| Compound | Space group | Case | experiment | Functional | Remark | Result |
|---|---|---|---|---|---|---|
| LuVPO | Pmma | - | - | WC | - | largest local magnetic moment (spin contribution) 2.263 μB |
| ordered Zr0.5Ti0.5O2 | Pmmm | uniaxial strain ε = -1.2% along [010] | unstrained Zr0.5Ti0.5O2 (alloy, Pbcn): band gap 3.65 eV (diffuse reflectance at room temperature) | rSCAN | - | computed bandgap 2.20 eV |
| ordered In0.75Ga0.25Te | - | two-dimensional (2D) nanosheet, uniaxially strained by -1.5% along a shortest lattice vector | - | HSE06@PBE | - | computed bandgap 2.05 eV |
| UAuAs2 | P4/nmm | - | - | optB88-vdW | doubtful: it includes the strain energy of another functional's geometry | ΔEf -0.42 eV per atom |
| MgHfPb2O6 | F-43m | - | - | AM05 | - | average volume per atom 14.2 Å^3/atom |
| LuPt2Al2 | P4/nmm | uniaxial strain ε = -2% along [110] | - | SG4 | - | average volume per atom 17.4 Å^3/atom |
| HgBe7S5Se3 | P3m1 | - | - | DFT-HSE06 | - | CBM effective mass 0.90 m₀ |
| Lu6Ga2N | Fm-3m | - | - | DFT-PBEsol | - | ΔEf -0.65 eV per atom |